Q: What does PBEsol+DMFT give for FeGeO3 (space group Pmma)?
A: The theoretical energy gap is 1.37 eV.

Task: estimate the GGA-PBEsol result for the iron aluminum germanide Fe6AlGe (space group P4/mmm).
Answer: elastic stiffness c13 176.0 GPa, elastic stiffness c33 249.5 GPa, elastic stiffness c44 135.9 GPa, largest local magnetic moment (spin contribution) 2.317 μ_B, Poisson's ratio (Voigt–Reuss–Hill average) 0.325 and polycrystalline longitudinal sound velocity 6.276 km s⁻¹

Task: estimate the r²SCAN result for ordered Ba0.75Ca0.25 (space group P4/mmm) (remark: doubtful).
Answer: average vF 1.968 10⁵ m/s, ħω_p (directional average) 1.900 eV, Drude ħω_p (ab-plane component) 1.901 eV and bulk resistivity × MFP, directional mean 33.33 10⁻¹⁶ Ω m²

Task: estimate the MACE-MPA-0 (machine-learned potential) result for In2CO (space group R-3m).
Answer: E_f -0.04 eV/atom

Task: estimate the rVV10 result for PbBrI (space group R-3m).
Answer: frequency of the lowest Γ-point optical mode (negative values denote imaginary frequencies) 18.68 cm-1

Q: What does LDA+SOC give for CaLuS2 (space group P63/mmc)?
A: The density of states within about 0.2 eV of the Fermi energy is 0.344 states/eV per atom.

Q: What does PET-OMat-S (machine-learned potential) give for Ti2IrNiCu2Al2 (space group P-4m2)?
A: The isotropic shear modulus μ (Hill approximation) is 49.30 GPa, the Young's modulus E in the Hill approximation is 134.0 GPa, the elastic stiffness c11 is 255.2 GPa, the elastic stiffness c12 is 71.82 GPa, the elastic stiffness c13 is 145.9 GPa and the elastic stiffness c33 is 187.0 GPa.

Q: What does GGA-PBEsol give for chalcopyrite BeSiAs2?
A: The isotropic shear modulus μ (Hill approximation) is 58.26 GPa, the Young's modulus E in the Hill approximation is 141.3 GPa, the elastic stiffness c11 is 138.6 GPa, the elastic stiffness c12 is 53.54 GPa and the elastic stiffness c13 is 53.40 GPa.

Task: estimate the PET-OMat-S (machine-learned potential) result for the calcium iridium nickel silicide CaIrNiSi2 (space group I-4m2).
Answer: isotropic shear modulus μ (Hill approximation) 64.82 GPa, Young's modulus E in the Hill approximation 164.5 GPa, elastic stiffness c11 190.6 GPa, elastic stiffness c12 63.96 GPa, elastic stiffness c13 89.62 GPa and elastic stiffness c33 205.0 GPa

Task: estimate the GGA-PBEsol result for the Zr-Ru-Zn compound Zr2RuZn (space group P4/mmm) (remark: without LO-TO splitting).
Answer: highest optical phonon frequency at Γ 225 cm-1

Task: estimate the WC result for YNaSTe (space group R3m).
Answer: theoretical Eg (direct) 2.050 eV

Task: estimate the GGA-PBEsol result for Na2PbGeTeSe3 (space group Cm) (remark: doubtful).
Answer: mean electronic dielectric constant ε∞ 10.38 and directionally averaged long-wavelength refractive index 3.221

Task: estimate the r²SCAN result for trigonal AgC2N3 (+6.75% [0001]/[11-20] shear strain).
Answer: average nearest-neighbor distance 1.334 Å, shortest Ag–neighbor distance in the first coordination shell 2.047 Å and distance from Ag to its farthest first-shell neighbor 2.060 Å

Task: estimate the HSE result for t-LaNbO4 (+3% [001] uniaxial strain, lateral dimensions fixed).
Answer: theoretical Eg (direct) 5.854 eV
Experiment gives unstrained LaNbO4 (monoclinic fergusonite, C2/c) a band gap of 4.35 eV (powder, UV-vis diffuse reflectance).

Task: estimate the MVS result for wurtzite BP (space group P63mc).
Answer: theoretical energy gap 1.11 eV
In experiments on BP (F-43m), the band gap is 2.0 eV (300 K).

Q: What does PET-OMAD-S+D3(BJ) (machine-learned potential) give for the yttrium scandium sulfide YScS3 (space group C2/m)?
A: The isotropic shear modulus μ (Hill approximation) is 24.30 GPa, the Young's modulus E in the Hill approximation is 61.48 GPa, the maximum zone-centre vibrational frequency of the computational cell is 348.4 cm-1, the ΔE_mix vs. P-3m1 Sc2S3 and P-3m1 Y2S3 is 11.95 meV atom⁻¹ and the Poisson's ratio (Voigt–Reuss–Hill average) is 0.265.

Task: estimate the DFT-LDA result for In2Ga2N3Sb (space group R3m) (at 16 GPa) (remark: doubtful).
Answer: density of states within about 0.2 eV of the Fermi energy 0.284 states/eV per atom

Q: What does HISS give for the Al-Cu compound AlCu (space group Cmmm)?
A: The theoretical energy gap is 0.00 eV.
Experimentally, AlCu (body-centered orthorhombic) has a band gap of 0 eV (metallic, no gap).

Task: estimate the SCAN+rVV10 result for the Hf-Ag compound HfAg5 (space group P4/mmm).
Answer: density of states within about 0.4 eV of the Fermi energy 0.481 states/eV per atom

Task: estimate the r²SCAN result for the cadmium hafnium oxide Cd2HfO4 (space group C2/m).
Answer: static dielectric constant κ 20.5

Task: estimate the N12 result for NH4At (space group Imm2) (under biaxial strain of +2% in the (001) plane).
Answer: volume per atom 18.5 Å^3/atom

Task: estimate the PET-OMat-S (machine-learned potential) result for the Mg-Y-Cu compound MgYCu4 (space group F-43m).
Answer: frequency of the lowest Γ-point optical mode (negative values denote imaginary frequencies) 118.8 cm-1

Q: What does GGA-PBEsol give for Zn6HgS6Se (space group R3m) (remark: doubtful)?
A: The mean electronic dielectric constant ε∞ is 6.915 and the directionally averaged long-wavelength refractive index is 2.630.

Task: estimate the optB88-vdW result for Pb2CdS3 (space group Immm) (+4.5% biaxial strain in the (001) plane).
Answer: frequency of the lowest Γ-point optical mode (negative values denote imaginary frequencies) -86.62 cm-1

Task: estimate the GGA-PBEsol result for the Sr-Cu-In compound SrCu4In (space group F-43m).
Answer: bulk modulus 90 GPa

Q: What does HSE give for ordered Ba0.5Sr0.5Mo0.5W0.5O4 (space group I-4m2) (remark: doubtful: it includes the strain energy of another functional's geometry)?
A: The ΔE_mix vs. I-4m2 BaSrMo2O8 and I-4m2 BaSrW2O8 is -0.984 meV atom⁻¹.

Task: estimate the GGA-PBEsol result for the Ti-Zn-Al compound TiZnAl2 (space group I4/mmm) (remark: without LO-TO splitting).
Answer: highest optical phonon frequency at Γ 327 cm-1

Task: estimate the GGA-PBEsol result for Au2SbAsS4 (space group P1) (under biaxial strain of -3% in the (010) plane) (remark: doubtful).
Answer: static dielectric constant κ 22.2

Task: estimate the r²SCAN result for ordered CsNaCdTe1.5Se0.5 (space group C2).
Answer: E_f -1.05 eV/atom

Q: What does r²SCAN give for the Fe-Pt-Co-Ni compound FePtCoNi5 (space group P4/mmm)?
A: The frequency of the lowest Γ-point optical mode (negative values denote imaginary frequencies) is 119.1 cm-1.

Task: estimate the MS1 result for the barium silver copper arsenide Ba2AgCuAs2 (space group P-6m2).
Answer: density of states within about 0.2 eV of the Fermi energy 0.066 states/eV per atom

Task: estimate the mBEEF result for Sn2SiC (space group P3m1).
Answer: density of states within about 0.2 eV of the Fermi energy 0.105 states/eV per atom